Calculations on RbNaMgBr2Cl2 [Pmc2_1] with r2SCAN yield a volume of 27 Å³ per atom.

Calculations on ZnAlAsSe [Pmn21] with r2SCAN+rVV10 yield a volume of 23 Å³ per atom.

Calculations on InBi [P4/nmm] with r2SCAN+rVV10 yield a volume of 31 Å³ per atom. In experiments on it, the volume is 29.88 Å³/atom (diffraction).

Calculations on Ba5Nb3O11 [P4/mmm] with r2SCAN yield a volume of 16 Å³ per atom.

Calculations on K4AuI3 [Cmmm] with r2SCAN+rVV10 yield a volume of 41 Å³ per atom.

With r2SCAN, we obtain for cubic antiperovskite K3OI a volume of 30 Å³ per atom. Experiment gives it a volume of 29.49 Å³/atom (diffraction).

With r2SCAN, we obtain for Nb4CoNi [P4/mcc] a volume of 16 Å³ per atom.

Calculations on Cu5Si3 [Pbam] with r2SCAN yield a volume of 12 Å³ per atom.

Calculations on MgIn2S4 [R-3m] with r2SCAN+rVV10 yield a volume of 21 Å³ per atom. Experimentally, MgIn2S4 (Fd-3m) has a volume of 21.80 Å³/atom (diffraction).

With r2SCAN, we obtain for MoP [P-6m2] a volume of 14 Å³ per atom. Measurements on MoP (P-6m2) find a volume of 14.35 Å³/atom (diffraction).

Calculations on Tl2ICl [I-4m2] with r2SCAN+rVV10 yield a volume of 34 Å³ per atom.

With r2SCAN+U, we obtain for KCoMn2O6 [C2/m] a volume of 13 Å³ per atom.

Calculations on AlTi4N5 [R-3m] with r2SCAN yield a volume of 9 Å³ per atom.

Calculations on Li2ZnAl2(CN2)5 [C222] with B3LYP yield a volume of 13 Å³ per atom.

Calculations on Hg2ZnTe3 [I-4m2] with r2SCAN yield a volume of 33 Å³ per atom.

With r2SCAN, we obtain for Heusler Co2TaGa a volume of 13 Å³ per atom. As measured, it has a volume of 12.99 Å³/atom (diffraction).

With r2SCAN, we obtain for DyHg [Pm-3m] a volume of 25 Å³ per atom. As measured, DyHg (Pm-3m) has a volume of 24.84 Å³/atom (diffraction).

Calculations on Pd5Au6Sb [P4/mmm] with r2SCAN yield a volume of 17 Å³ per atom.

Calculations on LaAuIn4 [Cmcm] with r2SCAN yield a volume of 25 Å³ per atom.

Calculations on TiBeGe [P63/mmc] with PBEsol yield a volume of 13 Å³ per atom.

Calculations on Sr3CaSc3In4GaO16 [Pm] with r2SCAN yield a volume of 13 Å³ per atom.

With r2SCAN, we obtain for K3Li2AlGe2S8 [P1] a volume of 27 Å³ per atom.

With r2SCAN, we obtain for Sc2CF2 [P-3m1] a volume of 13 Å³ per atom.

Calculations on Rh2Te [Pnma] with PBEsol yield a volume of 16 Å³ per atom.

Calculations on Co3NiB2 [Pma2] with r2SCAN yield a volume of 9 Å³ per atom.

Calculations on 3C-SiC with r2SCAN+rVV10 yield a volume of 10 Å³ per atom. When it is measured, the volume is 10.35 Å³/atom (diffraction).

Calculations on Pb6S5 [C2/m] with r2SCAN+rVV10 yield a volume of 27 Å³ per atom.

With r2SCAN+rVV10, we obtain for In4GaN5 [P4_2/mnm] a volume of 15 Å³ per atom.

Calculations on wurtzite BP with r2SCAN+rVV10 yield a volume of 12 Å³ per atom. Experiment gives BP (F-43m) a volume of 11.68 Å³/atom (diffraction).

Calculations on ZrTiNb [P3m1] with r2SCAN yield a volume of 20 Å³ per atom.

Calculations on Ba2RuC18H18Cl6 [P-1] with r2SCAN+rVV10 yield a volume of 11 Å³ per atom.

Calculations on Rb2Mo3O9(TeO3) [P31c] with r2SCAN yield a volume of 16 Å³ per atom.